Computed values

Crystal; Symmetry; System; Functional; Remark; Highest zone-center phonon [cm⁻¹]; measured
alpha-nitrogen; Pa-3, no. 205; at 1.5 GPa; rev-vdW-DF2; without LO-TO splitting; 2333; N2 (Pa-3) at ambient pressure: highest zone-centre phonon = 2328 cm⁻¹ (Raman)
VMo2TaS8; Pmm2, no. 25; -; r²SCAN+D3(BJ); without LO-TO splitting; 430; -
Ta4Au; Fmmm, no. 69; -1% biaxial strain in the (010) plane; PBEsol; without LO-TO splitting; 170; -
Li2LaYSe4; P2/m, no. 10; -; MACE-MPA-0 (machine-learned potential); without LO-TO splitting; 262; -
SrAu; R-3m, no. 166; -; HSE06; without LO-TO splitting; 124; -
MgZnIn; F-43m, no. 216; -; r2SCAN; without LO-TO splitting; 207; -
BaSrLaTaO6; Cm, no. 8; -; SevenNet-0 (machine-learned potential); without LO-TO splitting; 744; -
rocksalt tantalum carbide; Fm-3m, no. 225; -; optB88-vdW; without LO-TO splitting; 541; -